Calculated properties

Compound  Symmetry  System  Functional  Remark  Result  experiment
MgCu2-type HfMo$_2$  -  -  SCAN  -  magnetic moment 0.00 μB/atom  -
AgBiP$_2$S$_6$  P-1  -  r2SCAN  it relaxed far from the starting structure  volume 23.1 Å³/atom  volume 21.67 Å³/atom (293 K, diffraction)
caesium manganese bromide  P6$_3$/mmc  -  vdW-DF2  -  unit-cell parameter a 7.808 Å; c 6.624 Å  a = 7.609 Å (CsNiCl3 type)
hcp Ho  P63/mmc  -  PBEsol, Reuss's bound at 300 K, on the crystal relaxed again in that  -  bulk modulus 43 GPa  bulk modulus 40.2 GPa (hcp, 300 K)
tetragonal CsPb2Br5  I4/mcm  -  PBE0  -  G$_{iso}$ 7.35 GPa; Young's modulus (isotropic average) 18.3 GPa; Poisson's ratio (polycrystalline average) 0.245; elastic stiffness constant C$_{11}$ 26.6 GPa; elastic stiffness constant C$_{12}$ 15.7 GPa; elastic stiffness constant C$_{13}$ 5.6 GPa  -
cobalt diphosphide  P2$_1$/c  r²SCAN-relaxed geometry  r2SCAN0  -  computed E$_g$^dir 1.40 eV  band gap 0.34 eV (powder, temperature dependence of resistivity)
LiBaB9O15  R-3c  -  HSE06  -  volume 11.6 Å³/atom  volume 11.43 Å³/atom (diffraction)
stannite CZGeSe  -  -  r2SCAN0  -  unit-cell parameter a 5.558 Å; c 11.227 Å  a = 5.61, c = 11.047 Å (stannite, 300 K)